Computed values

At the PET-OMat-S (machine-learned potential) level, Au3CoIn2 (P3m1) shows an enthalpy of formation of 0.10 eV per atom. At the PET-MAD-S 1.6 (machine-learned potential) level, FeSi2 (Cmce) (ε_biax = +1.5% in the (100) plane) shows a total energy per atom referenced to zero strain of 6.376 meV/atom and an average in-plane stress (tensile positive) of 5.453 GPa. At the M06-SX level, C6H5NO2 (P-1) (external pressure of 0.5 GPa) shows a calculated smallest direct gap of 4.855 eV. At the PBEsol level, Nb2Ir5Mn (Amm2) shows an enthalpy of formation of -0.54 eV per atom. According to PBEsol, SnSeTe (C2/m) ((100) in-plane biaxial strain of +1%, no out-of-plane cell relaxation) has an average distance from each atom to its closest neighbor of 2.863 Å, a shortest bond length from Te to its first coordination sphere of 2.979 Å and a maximum distance from Te to its first-shell neighbors of 3.281 Å. According to PBEsol, Ni3Ga (I4/mmm) (+1.5% uniaxial strain along [110], other dimensions held) has a mean Fermi velocity ⟨vF⟩ of 1.797 10⁵ m/s, a total energy per atom referenced to zero strain of 2.287 meV/atom and a uniaxial stress (tension positive) of 4.356 GPa. At the MACE-MPA-0 (machine-learned potential) level, PbB2Te4 (I422) shows a bulk modulus K of 31 GPa. At the r2SCAN level, CrCu5P (P4/mmm) (remark: not the ground state) shows a total magnetic moment per atom of 0.62 μ_B/atom. According to vdW-DF-cx, Mg5TeSe4 (Immm) has a VRH shear modulus G of 39.84 GPa, a polycrystalline Young's modulus (Hill) of 96.54 GPa, a VRH Poisson's ratio of 0.212, a longitudinal sound speed in the polycrystalline material of 5.066 km s⁻¹ and a transverse sound velocity vt of the polycrystalline aggregate of 3.063 km s⁻¹. At the PBEsol level, Cd3STe2 (Imm2) (ε_biax = -1% in the (001) plane) shows a CBM effective mass of 0.07 m_0. According to BEEF-vdW, chalcopyrite AgAlS2 (I-42d) (ε_biax = -2% in the (100) plane) has a volume per atom of 21.7 Å³ per atom. In the lab, unstrained AgAlS2 (I-42d) shows a volume of 20.80 Å³/atom (diffraction). According to r2SCAN, WSiO4 (Pmm2) (Pmm2 ordering, 40% unlike pairs) has an enthalpy of formation of -2.31 eV per atom.